With MS0, we obtain for Mg₃BN₃ (space group No. 123) (under biaxial strain of -1.6% in the (001) plane) an energy relative to the unstrained cell of 5.830 meV/atom and a mean in-plane stress, positive in tension of -5.193 GPa.
With DFT-PBEsol, we obtain for Cs₂Mg₂Au₂SeS₃ (space group No. 8) an electron effective mass of 0.40 electron masses.
With DFT (r2SCAN), we obtain for SrB₂C₂ (space group No. 140) an electron effective mass of 0.89 electron masses.
When Ti3O (P-31c) is measured, the volume is 13.72 Å³/atom (diffraction). With HSEsol, we obtain for Ti₃O (space group No. 65) a volume of 12.9 Å³ per atom.
With DFT (r2SCAN), we obtain for TaGeSi (space group No. 12) a formation energy of -0.24 eV per atom.
With DFT (r2SCAN), we obtain for BaAlAu2Zn (space group I-4m2) a formation energy of -0.60 eV per atom.
Calculations on CuCo₂Ni₂ (space group No. 12) with hybrid DFT (HSE06) (remark: doubtful: the cell isn't fully relaxed) yield a calculated band gap of 0.00 eV.
When unstrained CuInS2 (I-42d) is measured, the volume is 21.04 Å³/atom (diffraction). With PET-MAD-S 1.6 (machine-learned potential), we obtain for chalcopyrite CuInS₂ (under biaxial strain of -2% in the (100) plane) a volume of 21.0 Å³ per atom.
Calculations on La₂Ni₂O₃N (space group No. 69) with DFT-PBEsol yield a Poisson's ratio (Hill average) of 0.288, a longitudinal speed of sound in a polycrystal of 6.146 km/s, a transverse speed of sound in a polycrystal of 3.356 km/s and an elastic Debye temperature of 477.8 K.
Calculations on AgAuSn (space group No. 107) with PET-MAD-S 1.6 (machine-learned potential) yield a formation energy of 0.01 eV per atom.
With DFT-PBEsol, we obtain for Ga3Al2AsBi4 (space group Imm2) (remark: without LO-TO splitting) a highest zone-center phonon of 308 cm⁻¹.
Calculations on Mg₆ZnSe₃Te₄ (space group No. 160) with r²SCAN-L (remark: doubtful: it includes the strain energy of another functional's geometry) yield a formation energy of -1.07 eV per atom.
Calculations on TiNbWAl (space group No. 99) (7.5 GPa) with WC yield a calculated band gap of 0.00 eV.
Calculations on Ca₂CoPt₃ (space group No. 12) with DFT-PBEsol yield a calculated band gap of 0.00 eV.
Calculations on GaAl₂AsP₂ (space group No. 8) with DFT-PBEsol yield a lowest optical phonon at the zone centre (negative if imaginary) of 94.83 cm⁻¹.
With DFT (r2SCAN), we obtain for SrLaAg₂Sb₂ (space group No. 164) (remark: without LO-TO splitting) a highest zone-center phonon of 165 cm⁻¹.